Compound; Space group; Case; Functional; Mean atomic volume [Å³/atom]; measured
ordered PbGe0.25Sn0.75; Amm2, no. 38; -; hybrid DFT (HSE06); 36.7; -
Zr4N3; Cmmm; -; optB88-vdW; 13.9; -
InNbO4; P2/c, no. 13; -; OFR2; 12.1; volume 11.96 Å³/atom (diffraction)
ordered MgS0.8Te0.2; R3m, no. 160; -; MACE-MPA-0 (machine-learned potential); 25.3; -
Li2GaRhO4; P2/m, no. 10; -; SevenNet-0 (machine-learned potential); 9.5; -
Cu2CdSiSeTe3; Cm, no. 8; -; SevenNet-l3i5 (machine-learned potential); 27.2; -
Li2PdF3Cl; Amm2, no. 38; -; WC; 13.9; -
Cd3SnS4; P4/mmm; -; rSCAN; 21.3; -
Ti6Nb2VZn3; Cmmm, no. 65; -2.4% (001) biaxial strain; hybrid DFT (HSE06); 16.0; -
GeSe2O6; P21/c, no. 14; -; r2SCAN+D3(BJ); 13.8; -
PdCu; R-3m, no. 166; -; SevenNet-0 (machine-learned potential); 13.7; PdCu (Pm-3m): volume 13.34 Å³/atom (diffraction)
ordered In0.625Al0.375N; Cm, no. 8; -; DFT (PBEsol); 13.4; -